First-principles data

AgSrTe3Y in #11
functional: r²SCAN+rVV10
band gap pressure coefficient: -56.1 meV/GPa
calculated hydrostatic deformation potential of the gap (dE_g/dlnV): 2.17 eV
calculated logarithmic volume derivative of the minimum direct bandgap: 1.31 eV
incompressibility K: 38.7 GPa

HO12P4Sm in #2
functional: DFT-r2SCAN
remark: 4f levels left out
band gap pressure coefficient: 93.0 meV/GPa
calculated hydrostatic deformation potential of the gap (dE_g/dlnV): -2.56 eV
calculated logarithmic volume derivative of the minimum direct bandgap: -2.58 eV
incompressibility K: 27.6 GPa

Ag3FeO8V2 in #15
functional: r²SCAN+U
band gap pressure coefficient: -26.5 meV/GPa
calculated hydrostatic deformation potential of the gap (dE_g/dlnV): 2.24 eV
calculated logarithmic volume derivative of the minimum direct bandgap: 2.56 eV
volume dependence of the magnetic moment, ∂ln m/∂ln V: 0.04
incompressibility K: 84.4 GPa

Ca2CuZn2P3 in P63/mmc
functional: DFT-r2SCAN
band gap pressure coefficient: -9.6 meV/GPa
calculated hydrostatic deformation potential of the gap (dE_g/dlnV): 0.73 eV
calculated logarithmic volume derivative of the minimum direct bandgap: -1.61 eV
incompressibility K: 75.7 GPa

C12H16O2 in #2
functional: r²SCAN+rVV10
band gap pressure coefficient: -14.2 meV/GPa
calculated hydrostatic deformation potential of the gap (dE_g/dlnV): 0.16 eV
calculated logarithmic volume derivative of the minimum direct bandgap: 0.00 eV
incompressibility K: 11.4 GPa

InHfF6 in Fm-3m
functional: DFT-r2SCAN
band gap pressure coefficient: -32.4 meV/GPa
calculated hydrostatic deformation potential of the gap (dE_g/dlnV): 1.94 eV
calculated logarithmic volume derivative of the minimum direct bandgap: 1.19 eV
volume dependence of the magnetic moment, ∂ln m/∂ln V: 0.44
incompressibility K: 59.9 GPa

C12H10Cu2N4O8 in #14
functional: r²SCAN+rVV10
band gap pressure coefficient: 79.0 meV/GPa
calculated hydrostatic deformation potential of the gap (dE_g/dlnV): -1.30 eV
calculated logarithmic volume derivative of the minimum direct bandgap: -1.36 eV
volume dependence of the magnetic moment, ∂ln m/∂ln V: -0.02
incompressibility K: 16.5 GPa

ordered Ba0.8Sr0.2Te in #166
functional: r²SCAN+rVV10
band gap pressure coefficient: -61.3 meV/GPa
calculated hydrostatic deformation potential of the gap (dE_g/dlnV): 2.03 eV
calculated logarithmic volume derivative of the minimum direct bandgap: 1.99 eV
incompressibility K: 33.1 GPa

CrO8SbSc2 in #65
functional: r²SCAN+U
band gap pressure coefficient: 11.3 meV/GPa
calculated hydrostatic deformation potential of the gap (dE_g/dlnV): -2.23 eV
calculated logarithmic volume derivative of the minimum direct bandgap: -2.13 eV
volume dependence of the magnetic moment, ∂ln m/∂ln V: 1.52
incompressibility K: 197 GPa

BaO8TiV2 in #12
functional: DFT-r2SCAN
band gap pressure coefficient: 41.3 meV/GPa
calculated hydrostatic deformation potential of the gap (dE_g/dlnV): -1.80 eV
calculated logarithmic volume derivative of the minimum direct bandgap: -2.30 eV
incompressibility K: 43.7 GPa

FeSi2 in Cmce
functional: DFT-r2SCAN
band gap pressure coefficient: 15.2 meV/GPa
calculated hydrostatic deformation potential of the gap (dE_g/dlnV): -2.99 eV
calculated logarithmic volume derivative of the minimum direct bandgap: -3.43 eV
incompressibility K: 197 GPa
experimental value: bulk modulus 243.5 GPa

FeK2NaO3 in #67
functional: r²SCAN+U
band gap pressure coefficient: 58.8 meV/GPa
calculated hydrostatic deformation potential of the gap (dE_g/dlnV): -3.47 eV
calculated logarithmic volume derivative of the minimum direct bandgap: -3.50 eV
volume dependence of the magnetic moment, ∂ln m/∂ln V: 0.07
incompressibility K: 59.0 GPa

CoIrNb2Sn2 in #6
functional: DFT-r2SCAN
band gap pressure coefficient: 1.5 meV/GPa
calculated hydrostatic deformation potential of the gap (dE_g/dlnV): -0.27 eV
calculated logarithmic volume derivative of the minimum direct bandgap: -0.27 eV
incompressibility K: 176 GPa

AgCo2F12 in #2
functional: r²SCAN+U+rVV10
band gap pressure coefficient: 6.1 meV/GPa
calculated hydrostatic deformation potential of the gap (dE_g/dlnV): -0.17 eV
calculated logarithmic volume derivative of the minimum direct bandgap: -0.68 eV
volume dependence of the magnetic moment, ∂ln m/∂ln V: -0.04
incompressibility K: 28.5 GPa

HfMnSe3 in #40
functional: r²SCAN+rVV10
band gap pressure coefficient: -106 meV/GPa
calculated hydrostatic deformation potential of the gap (dE_g/dlnV): 3.09 eV
calculated logarithmic volume derivative of the minimum direct bandgap: 3.06 eV
volume dependence of the magnetic moment, ∂ln m/∂ln V: 0.10
incompressibility K: 29.3 GPa

AgF6Rh in #2
functional: DFT-r2SCAN
band gap pressure coefficient: 1.7 meV/GPa
calculated hydrostatic deformation potential of the gap (dE_g/dlnV): -0.05 eV
calculated logarithmic volume derivative of the minimum direct bandgap: -0.24 eV
volume dependence of the magnetic moment, ∂ln m/∂ln V: 0.00
incompressibility K: 27.2 GPa

molybdenum difluoride dioxide (MoO2F2) in #26
functional: r²SCAN+rVV10
band gap pressure coefficient: -87.6 meV/GPa
calculated hydrostatic deformation potential of the gap (dE_g/dlnV): 1.02 eV
calculated logarithmic volume derivative of the minimum direct bandgap: 1.14 eV
incompressibility K: 11.6 GPa

Al3ITe3 in #62
functional: r²SCAN+rVV10
band gap pressure coefficient: -47.7 meV/GPa
calculated hydrostatic deformation potential of the gap (dE_g/dlnV): 0.76 eV
calculated logarithmic volume derivative of the minimum direct bandgap: 0.96 eV
incompressibility K: 16.0 GPa

Ag3AsCa2O6 in #12
functional: DFT-r2SCAN
band gap pressure coefficient: 20.5 meV/GPa
calculated hydrostatic deformation potential of the gap (dE_g/dlnV): -2.08 eV
calculated logarithmic volume derivative of the minimum direct bandgap: -1.61 eV
incompressibility K: 101 GPa

CaC2O4·3H2O in P-1
functional: r²SCAN+rVV10
band gap pressure coefficient: 8.2 meV/GPa
calculated hydrostatic deformation potential of the gap (dE_g/dlnV): -0.22 eV
calculated logarithmic volume derivative of the minimum direct bandgap: -0.52 eV
incompressibility K: 26.4 GPa

RbEu(SeO4)2 in C2/m
functional: DFT-r2SCAN
band gap pressure coefficient: 24.1 meV/GPa
calculated hydrostatic deformation potential of the gap (dE_g/dlnV): -0.33 eV
calculated logarithmic volume derivative of the minimum direct bandgap: -0.41 eV
volume dependence of the magnetic moment, ∂ln m/∂ln V: 0.00
incompressibility K: 13.9 GPa

B5CeO10Zn in #14
functional: r²SCAN+U
band gap pressure coefficient: -3.5 meV/GPa
calculated hydrostatic deformation potential of the gap (dE_g/dlnV): 0.55 eV
calculated logarithmic volume derivative of the minimum direct bandgap: 0.49 eV
volume dependence of the magnetic moment, ∂ln m/∂ln V: 0.05
incompressibility K: 158 GPa

Rb2Se2 in #189
functional: r²SCAN+rVV10
band gap pressure coefficient: -38.8 meV/GPa
calculated hydrostatic deformation potential of the gap (dE_g/dlnV): 0.63 eV
calculated logarithmic volume derivative of the minimum direct bandgap: -0.46 eV
incompressibility K: 16.3 GPa

Br4STl6 in #128
functional: r²SCAN+rVV10
band gap pressure coefficient: -152 meV/GPa
calculated hydrostatic deformation potential of the gap (dE_g/dlnV): 3.03 eV
calculated logarithmic volume derivative of the minimum direct bandgap: 3.03 eV
incompressibility K: 19.9 GPa

BaCu2Te2 in #62
functional: r²SCAN+rVV10
band gap pressure coefficient: -39.0 meV/GPa
calculated hydrostatic deformation potential of the gap (dE_g/dlnV): 2.14 eV
calculated logarithmic volume derivative of the minimum direct bandgap: 1.96 eV
incompressibility K: 54.7 GPa

CaCrO5Si in #15
functional: r²SCAN+U
band gap pressure coefficient: -0.1 meV/GPa
calculated hydrostatic deformation potential of the gap (dE_g/dlnV): 0.01 eV
calculated logarithmic volume derivative of the minimum direct bandgap: 0.08 eV
volume dependence of the magnetic moment, ∂ln m/∂ln V: 0.50
incompressibility K: 141 GPa

Ni(SCN)2 in C2/m
functional: r²SCAN+rVV10
band gap pressure coefficient: -27.0 meV/GPa
calculated hydrostatic deformation potential of the gap (dE_g/dlnV): 0.63 eV
calculated logarithmic volume derivative of the minimum direct bandgap: 0.44 eV
volume dependence of the magnetic moment, ∂ln m/∂ln V: 0.04
incompressibility K: 23.5 GPa
experimental value: bulk modulus 17 GPa (295 K, synchrotron powder XRD to 4 kbar)

NdOPZn in #166
functional: DFT-r2SCAN
remark: 4f levels left out
band gap pressure coefficient: 14.9 meV/GPa
calculated hydrostatic deformation potential of the gap (dE_g/dlnV): -1.55 eV
calculated logarithmic volume derivative of the minimum direct bandgap: -1.95 eV
incompressibility K: 104 GPa

F2NbS2 in #2
functional: r²SCAN+rVV10
band gap pressure coefficient: -21.4 meV/GPa
calculated hydrostatic deformation potential of the gap (dE_g/dlnV): 0.62 eV
calculated logarithmic volume derivative of the minimum direct bandgap: 0.74 eV
incompressibility K: 29.1 GPa

Cs2TeI6 in Fm-3m
functional: r²SCAN+rVV10
band gap pressure coefficient: -155 meV/GPa
calculated hydrostatic deformation potential of the gap (dE_g/dlnV): 2.17 eV
calculated logarithmic volume derivative of the minimum direct bandgap: 1.33 eV
incompressibility K: 14.0 GPa

potassium plumbite (K2PbO2) in #2
functional: DFT-r2SCAN
band gap pressure coefficient: 3.1 meV/GPa
calculated hydrostatic deformation potential of the gap (dE_g/dlnV): -0.07 eV
calculated logarithmic volume derivative of the minimum direct bandgap: -0.07 eV
incompressibility K: 23.4 GPa

GeSe2Zn in #156
functional: r²SCAN+rVV10
band gap pressure coefficient: -10.8 meV/GPa
calculated hydrostatic deformation potential of the gap (dE_g/dlnV): 0.55 eV
calculated logarithmic volume derivative of the minimum direct bandgap: 1.54 eV
incompressibility K: 51.2 GPa